Calculated properties

Compound  Symmetry  System  observed  Functional  Remark  Result
Ag6NiRh2Au3  Cmmm, No. 65  -  -  r²SCAN  -  density 12.79 g/cm³; mean distance to the nearest neighbour 2.782 Å; lattice constant a 3.943 Å; lattice constant b 11.89 Å; lattice constant c 8.320 Å; mean distance from Ni to its 12 nearest neighbours 2.791 Å
ZnO2 (zinc peroxide)  Pa-3, No. 205  Ge on the Zn site, 1-in-8 replacement  -  BLYP  doubtful: it includes the strain energy of another functional's geometry  substitution energy 1.7 eV
In3AsSb2  C2/m  P substituting for Sb (next to 5 In and 1 Sb), 1 in 8  -  r²SCAN  -  lattice constant a 6.042 Å; lattice constant b 5.916 Å; lattice constant c 17.90 Å; change in volume per atom -2.006 %
AuAl  Cmcm, No. 63  In on the Al site, 1-in-12 replacement  -  r²SCAN+SOC  -  substitution energy 0.5 eV
Pt3Pd7  C2/m, No. 12  -  -  PET-OMat-S (machine-learned potential)  -  bulk modulus 187 GPa
Rb2CdSnCl6  R-3, No. 148  (10-10) surface plane, 6.6 Å slab  -  r²SCAN  -  surface energy 0.2 J/m²
VMo4GeSi2  I4/mcm, No. 140  (101) surface plane, 10.8 Å slab  -  GGA-PBEsol  -  work function 4.4 eV
SrMgAu5  I-4m2, No. 119  (100) surface plane, 10.7 Å slab  -  mBEEF  -  density of states within about 0.2 eV of the Fermi level 0.364 states/eV per atom
LaCu4AsP2  P4/nmm  neutral La vacancy, 32-atom cell, from the pure elements  -  r²SCAN  -  formation energy 3.8 eV
InAl2NP2  Imm2, No. 44  -  -  HSE06  -  shear modulus (Hill average) 54.99 GPa; Young's modulus (Hill average) 140.4 GPa; Poisson's ratio (Hill average) 0.277; longitudinal speed of sound in a polycrystal 6.922 km/s; transverse speed of sound in a polycrystal 3.845 km/s; elastic Debye temperature 484.6 K
Zr3TiVGe3  P-31m, No. 162  Sb on the Ge site, 1-in-12 replacement  -  r²SCAN+SOC  doubtful: it includes the strain energy of another functional's geometry  substitution energy 0.6 eV
MnCrGa  Fmm2, No. 42  -  -  r²SCAN  doubtful  energy of mixing from Mn2Ga and Cr2Ga in the I4/mmm structure -25.05 meV/atom
Mg2InSbO6  R3, No. 146  -  -  MACE-MPA-0 (machine-learned potential)  -  shear modulus (Hill average) 79.53 GPa; Young's modulus (Hill average) 203.9 GPa; elastic constant C11 272.4 GPa; elastic constant C12 112.2 GPa; elastic constant C13 95.92 GPa; elastic constant C33 252.8 GPa
AuHf  P4/nmm, No. 129  (001) surface plane, 12.5 Å slab  -  rMS-RPBEl  -  calculated band gap 0.0 eV
Y2ZnSiN4  Pm, No. 6  -  -  HSE06  -  calculated band gap 2.4 eV
Ca2Ir5B4  Fmmm, No. 69  -  -  AM05  -  density of states within about 0.4 eV of the Fermi level 0.343 states/eV per atom
V2Ir3Zn  P4/mmm, No. 123  (110) surface plane, 7.9 Å slab  -  optB88-vdW  doubtful: it includes the strain energy of another functional's geometry  surface energy 2.7 J/m²
TlInTiF6  Cm, No. 8  (010) surface plane, 12.1 Å slab  -  r²SCAN  -  electron affinity 4.0 eV
GdNbO4 (gadolinium niobate)  C2/c, No. 15  -  optical gap = 4.93 eV (from a fit that allows for excitons, at an unstated temperature, by diffuse reflectance, on a powder)  DD-RSH-CAM  -  calculated widest gap near the Fermi level 6.080 eV; calculated gap between filled and empty levels 6.080 eV; largest spin moment on one atom 6.988 μB
MoMnFeGa  F-43m  -  -  r²SCAN  -  bulk modulus 254 GPa
TiNbMo2Al12  I4/mmm, No. 139  neutral Mo-on-Al antisite defect (next to 8 Al, 2 Nb and 2 Ti), supercell size: 32 atoms, reference: pure elements  -  GGA-PBEsol  -  formation energy 1.6 eV
Mg2HfZr3In2  Fmmm, No. 69  -  -  r²SCAN+SOC  doubtful: it includes the strain energy of another functional's geometry  energy of mixing from MgZr2In and MgHf2In in the P4/mmm structure -1.055 meV/atom
Be5Zn5S8Te2  Cm  Cu substituting for Zn (site 3 of 5), 1 in 10  -  r²SCAN+D4  doubtful  net spin moment of the cell 0.249 μB; largest spin moment on one atom 0.038 μB
AuGaS2  Ibam, No. 72  -  -  revTPSS  -  hole mass (harmonic mean over directions) 0.261 m_e
Cd3SSe2  Cc  (010) surface, 19.1 Å film  -  r²SCAN+D3(BJ)-ATM+SOC  -  surface energy 0.5 J/m²
Ta8Rh2GaSn  P422  -  -  r²SCAN  -  formation energy -0.2 eV per atom
MoIr2  Pnma, No. 62  (100) surface plane, 9.5 Å slab  -  GAM  -  density of states within about 0.2 eV of the Fermi level 0.994 states/eV per atom
MgAg5Ga6  C2/m  -  -  PET-OMAD-S (machine-learned potential)  -  lowest optical phonon at the zone centre (negative if imaginary) 47.38 cm⁻¹
CdHgZn6Te8  Cm  neutral Zn interstitial, 32-atom cell  -  r²SCAN+D3(BJ)-ATM  -  calculated widest gap near the Fermi level 0.756 eV; calculated gap between filled and empty levels 0.756 eV
NiIn2GeO6  R3, No. 146  -  -  GGA-PBEsol  -  largest spin moment on one atom 1.557 μB
V2Ru  P-3m1, No. 164  -  -  GGA-PBEsol  -  lowest optical phonon at the zone centre (negative if imaginary) 205.5 cm⁻¹
YRu4Sn6  I-42m  Si substituting for Sn (site 1 of 2), 1 in 18  -  r²SCAN+D3(BJ)  -  density of states within about 0.4 eV of the Fermi level 0.521 states/eV per atom